crystal; space group; case; functional; remark; result; experiment
FeSc₃O₆; Ia-3; -; r2SCAN+U; -; net magnetic moment 0.0 μB per atom; -
Pa₂InSb; I4/mmm; -; DFT-r2SCAN; -; "largest atomic moment 1.08 μB; magnetisation 0.32 T; size of the spin polarisation at Fermi level 36 %"; -
Li₂ZnGe; I4/mmm; ISPIN = 1; DFT-r2SCAN; -; "density 4.29 g/cm³; cohesive energy 2.37 eV/atom; states at Fermi level 0.215 per eV per atom"; Li2ZnGe (low-temperature β, Li2ZnSi type, P-3m1): density = 3.77 g/cm³ (X-ray density, X-ray diffraction)
YCrO₃; Pnma; -; r2SCAN+U; -; "density 5.73 g/cm³; energy above competing phases -59 meV/atom"; density = 5780 kg/m³
InSn₃Sb(10-14); R-3m; -; r2SCAN+rVV10; -; surface energy 0.7 J/m²; -
Ga(CO₃)F; P2/c; -; r2SCAN+rVV10; -; net magnetic moment 0.0 μB per atom; -
FePO₄; C222₁; -; DFT-r2SCAN; -; "mean voltage with Li down to 1.5 V 2.68 V; capacity for Li down to 1.5 V 533 mAh/g; change of volume with Li down to 1.5 V -5 %; share of the capacity that fully reducing Fe could supply 100 %"; -
CrGa₄Ge; C2/m; -; DFT-r2SCAN; -; "density 6.08 g/cm³; energy above competing phases 59 meV/atom; cohesive energy 3.15 eV/atom; states at Fermi level 0.17 per eV per atom"; -
SrCaAu₂As₂; P-3m1; -; HSE06 with spin-orbit coupling; -; "band gap by HSE06 with spin-orbit coupling 0.00 eV; inversion energy by HSE06 (negative if inverted) -0.72 eV"; -
HfNb₂O₇; C2/c; -; DFT-r2SCAN; -; "density 6.44 g/cm³; energy above competing phases 11 meV/atom; cohesive energy 7.06 eV/atom"; -
CuSiO₃; P2₁/c; -; r2SCAN+U; -; net magnetic moment 0.0 μB per atom; -
Li₃HTeO₅; P-1; -; DFT-r2SCAN; -; "density 4.09 g/cm³; energy above competing phases 39 meV/atom; cohesive energy 4.02 eV/atom"; -
NaBaMnRuO₆; F-43m; -; DFT-HSE06; -; calculated least direct gap 1.12 eV; -
MnSbO₄; I4₁md; -; DFT-r2SCAN; -; "largest atomic moment 3.42 μB; magnetisation 0.71 T; size of the spin polarisation at Fermi level 100 %; lead of parallel spins over the best other order 55.6 meV per magnetic atom"; -
Pd2SnS12; P1; -; the RPA on formation and cohesion (on r2SCAN's orbitals); from white Sn; formation energy by the RPA -0.17 eV per atom; -
Ca₄HfAs₄; C2/m; -; DFT-r2SCAN; -; formation energy -1.3 eV per atom; -
CdSn2As2; P4/mmm; -; r2SCAN+rVV10; -; net magnetic moment 0.0 μB per atom; -
Ti5Fe6Ga; Cmmm; -; DFT-r2SCAN; -; "shear modulus 114 GPa; Young's modulus 289 GPa"; -
Cu₂SnTaTe₅; P1; -; r2SCAN+rVV10; -; "density 6.67 g/cm³; energy above competing phases 74 meV/atom; cohesive energy 3.84 eV/atom; states at Fermi level 0.31 per eV per atom"; -
AgGaO₂; I-42d; -; DFT-r2SCAN; -; "density 6.43 g/cm³; energy above competing phases 88 meV/atom; cohesive energy 4.18 eV/atom"; -
Sc4C2OCl2; P63mc; -; DFT-r2SCAN; -; volume 16 Å³ per atom; -
Cd₃ZnSe₄; P-43m; -; r2SCAN+rVV10; -; formation energy -0.7 eV per atom; -
Ag₅TiS₄; P2₁/c; -; r2SCAN+rVV10; -; volume 19 Å³ per atom; -
Mn₃Cu₄Si; C2; -; DFT-r2SCAN; -; "density 7.37 g/cm³; cohesive energy 3.75 eV/atom; states at Fermi level 0.652 per eV per atom"; -
Al2IrO6; P321; -; DFT-r2SCAN; -; net magnetic moment 0.0 μB per atom; -
NaBi₂SbO₆; Pbcn; ISPIN = 1; r2SCAN+rVV10; -; "density 7.30 g/cm³; cohesive energy 4.20 eV/atom"; -
AlCrGeSe₅; Cm; -; r2SCAN+rVV10; -; formation energy -0.7 eV per atom; -
Cu₂Pd₃Te₄; P-3m1; -; r2SCAN+rVV10; -; "density 8.71 g/cm³; energy above competing phases 32 meV/atom; cohesive energy 3.76 eV/atom; states at Fermi level 0.44 per eV per atom"; -
TeO₃; P4₁2₁2; -; DD-r2SCANH with spin-orbit coupling; -; calculated band gap 3.2 eV; TeO3 (VF3-type rhombohedral (phase I, beta-TeO3), R-3c): band gap = 3.25 eV (powder)
Si3B10C; Cm; -; DFT-r2SCAN; -; volume 10 Å³ per atom; -
Ti₃CrO; Pm-3m; -; DFT-r2SCAN; -; "largest atomic moment 3.23 μB; magnetisation 0.37 T; size of the spin polarisation at Fermi level 35 %; lead of parallel spins over the best other order 33 meV per magnetic atom"; -
Cu₂FeGaS₄; P2₁; -; DFT-r2SCAN; -; net magnetic moment 0.0 μB per atom; -